At the DFT-HSE06 level, BaSr2TeSeS (space group P1, No. 1) (1:1 superlattice) shows a harmonic mean of the directional hole effective masses of 0.499 m0.

According to DFT-r2SCAN, Nb3TaTiMo2 (space group R-3m, No. 166) (2:2 superlattice) has an E_form of -0.1 eV atom⁻¹.

At the DFT-HSE06 level, CoNi3Se2S2 (space group Cmm2, No. 35) (1:1 superlattice) (remark: doubtful) shows a magnetization M of 0.1 μ_B/atom.

According to DFT-PBEsol, Cs5KSbAs (space group P3m1, No. 156) (2:2 superlattice) has an E_form of -0.3 eV atom⁻¹.

At the DFT-r2SCAN level, Fr2ZnCdAs2 (space group P-6m2) (2 + 2 superlattice) shows a shear modulus (VRH average) of 16.94 GPa, a Young's modulus (Voigt–Reuss–Hill average) of 42.62 GPa, a second-order elastic constant C11 of 69.88 GPa, a second-order elastic constant C12 of 29.62 GPa, a second-order elastic constant C13 of 8.40 GPa and a second-order elastic constant C33 of 45.38 GPa.

According to DFT-HSE06, TiTaCu (space group P4/nmm) has an average volume per atom of 16 Å³/atom.

At the rVV10 level, UAuSn (space group P63/mmc, No. 194) shows a density of states within about 0.4 eV of the Fermi energy of 1.318 states/eV per atom, a spin polarization around the Fermi energy of 40.72 % and a largest local magnetic moment (spin contribution) of 2.302 Bohr magnetons. In the lab, UAuSn (alloy, P63/mmc) shows an ordered moment of 1.1 μB (for U, neutron powder diffraction).

At the DFT-r2SCAN level, RbCsKCu3P2 (space group R3m, No. 160) (1:1 superlattice) shows a theoretical E_gap of 1.6 eV.

According to DFT-r2SCAN, L21 Co2FeAl has an E_form of -0.4 eV atom⁻¹. As measured, Co2FeAl (alloy, Pm-3m) has a formation enthalpy of -90 kJ/mol, or -0.2332 eV/atom (298 K, high-temperature direct synthesis calorimetry).

At the MACE-MPA-0 (machine-learned potential) level, Rh3Co (space group Pm-3m) shows an average volume per atom of 14 Å³/atom.

According to DFT-r2SCAN, Ag4Au2InSn (space group P3m1, No. 156) (2:2 superlattice) has an average volume per atom of 19 Å³/atom.

At the DFT-PBEsol level, alpha-cristobalite GeO2 shows an average volume per atom of 15 Å³/atom. Experimentally, GeO2 (P42/mnm) has a volume of 9.23 Å³/atom (diffraction).

According to DFT-HSE06, LaTaO4 (space group P2/c, No. 13) has a mean bond length at the La site for 8-fold coordination of 2.513 Å.

According to DFT-PBEsol, NaPoSeS (space group P2/c, No. 13) (2:2 superlattice) has an E_form of -0.5 eV atom⁻¹.

According to SevenNet-l3i5 (machine-learned potential), NbNi2 (space group Fd-3m, No. 227) has an E_form of -0.2 eV atom⁻¹.

According to DFT-PBEsol, ordered Zr0.5Ti0.5O2 (space group Pmma, No. 51) (2:2 superlattice) has an average volume per atom of 13 Å³/atom.